Calculated properties

Compound, Space group, System, Functional, Result, measured
VTiBa2S6, "P-3m1, No. 164", +1.5% biaxial strain parallel to (11-20), DFT-LDA, lattice constant a 6.633 Å; lattice constant c 5.589 Å; density 4.467 g/cm³; mean distance to the nearest neighbour 2.534 Å; shortest distance from Ti to its first shell of neighbours 2.392 Å; longest distance from Ti to its first shell of neighbours 2.403 Å, -
TaNbCN, P63mc, +1.6% biaxial strain in the (0001) plane, vdW-DF-C09, calculated band gap 0.0 eV, -
In6P5As, "C222, No. 21", "(001)-plane biaxial strain: +2.4%, cell clamped out of plane", r2SCAN meta-GGA, electron effective mass 0.04 m_e, -
ZrSSe, -, 2D slab, DFT (PBEsol), formation energy -1.5 eV/atom, -
AlBaSiH, "P3m1, No. 156", "(0001)-plane biaxial strain: -2.4%, cell clamped out of plane", GW (G₀W₀@LDA), calculated smallest direct gap 1.726 eV, -
TaNbSb2O10, Pm, -, DFT (PBEsol), lattice constant a 3.864 Å; lattice constant b 3.827 Å; lattice constant c 13.03 Å; density 5.840 g/cm³; mean distance to the nearest neighbour 1.918 Å; β of the conventional cell 91.90 °, -
Sn4SSeTe2, "Pm, No. 6", -0.8% biaxial strain parallel to (001), GW (G₀W₀@PBE), calculated band gap 1.0 eV, -
InNi2La2, "P4/mbm, No. 127", -, DFT (PBEsol), volume 22 Å³/atom, -
InCuNi, "P3m1, No. 156", -, r2SCAN meta-GGA, density of states within about 0.2 eV of the Fermi level 0.494 states/eV per atom, -
V3MoO8, "C2/m, No. 12", +1.5% biaxial strain parallel to (001), r2SCAN meta-GGA, calculated band gap 0.0 eV, -
SnGeSeTe, "Pm, No. 6", -, TASK, calculated band gap 0.7 eV, -
AlGa3As4, "Pmm2, No. 25", +2% strain applied along the [100] axis, GFN1-xTB (tight binding), volume 24 Å³/atom, -
SiCO4, "C222_1, No. 20", -3.6% strain applied along the [001] axis, DFT (PBEsol), calculated smallest direct gap 6.485 eV, -
TiN, "Fm-3m, No. 225", using the ScN cell parameters, r2SCAN meta-GGA, density of states within about 0.2 eV of the Fermi level 0.542 states/eV per atom; mean Fermi velocity 5.841 10⁵ m/s; shear modulus (Hill average) 109.7 GPa; Young's modulus (Hill average) 253.3 GPa; elastic constant C11 219.9 GPa; elastic constant C12 73.18 GPa, "unstrained TiN (Fm-3m): shear modulus 210 GPa (polycrystal, 298 K), Young's modulus 343 GPa; unstrained TiN (cubic, Fm-3m): C11 625 GPa, C12 165 GPa"
PdCo3Si8, "Cmmm, No. 65", -, SevenNet-l3i5 (machine-learned potential), bulk modulus 151 GPa, -
PbRuSr2O6, "P4/mmm, No. 123", -, MACE-MPA-0 (machine-learned potential), lowest optical phonon at the zone centre (negative if imaginary) -117.0 cm⁻¹, -
CuCoGeSi, "Pm, No. 6", -1.6% strain applied along the [010] axis, DFT (PBEsol), longest distance from Ge to its first shell of neighbours 2.746 Å; mean transverse strain 0.651 %, -
B2 RuZr, "Pm-3m, No. 221", -, revPBE, density of states within about 0.2 eV of the Fermi level 0.306 states/eV per atom; mean Fermi velocity 5.839 10⁵ m/s, -
Ga3Ge2, "P4/mbm, No. 127", -, r2SCAN meta-GGA, density 6.069 g/cm³; mean distance to the nearest neighbour 2.676 Å; lattice constant a 6.959 Å; lattice constant c 4.005 Å, -
cubic perovskite LaScO3, -, -, SevenNet-0 (machine-learned potential), volume 14 Å³/atom, LaScO3 (Pnma): volume 13.31 Å³/atom (diffraction)
Ta4NbC5, R-3m, +1% biaxial strain in the (0001) plane, SevenNet-0 (machine-learned potential), "energy relative to the unstrained cell 2.754 meV/atom; mean in-plane stress, positive in tension 3.878 GPa", -
GeTiO3, "P4mm, No. 99", -, MACE-MPA-0 (machine-learned potential), formation energy -2.3 eV/atom, -
MgGeN2, "P3m1, No. 156", +1.5% strain applied along the [0001] axis, r2SCAN meta-GGA, lattice constant a 3.200 Å; lattice constant c 5.433 Å; density 4.305 g/cm³; mean distance to the nearest neighbour 1.877 Å; shortest distance from Mg to its first shell of neighbours 1.989 Å; longest distance from Mg to its first shell of neighbours 2.181 Å, "unstrained MgGeN2 (Pna21): density 4.41 g/cm³ (X-ray density, X-ray powder diffraction)"
L12 Pd3Fe, -, -, DFT (PBEsol), density 11.13 g/cm³; mean distance to the nearest neighbour 2.705 Å; lattice constant a 3.825 Å; mean distance from the Pd site to its 12 nearest neighbours 2.705 Å, "a = 3.854 Å (AuCu3 type, 298 K, ordered, long-time annealed, before hydrogen uptake, X-ray powder diffraction)"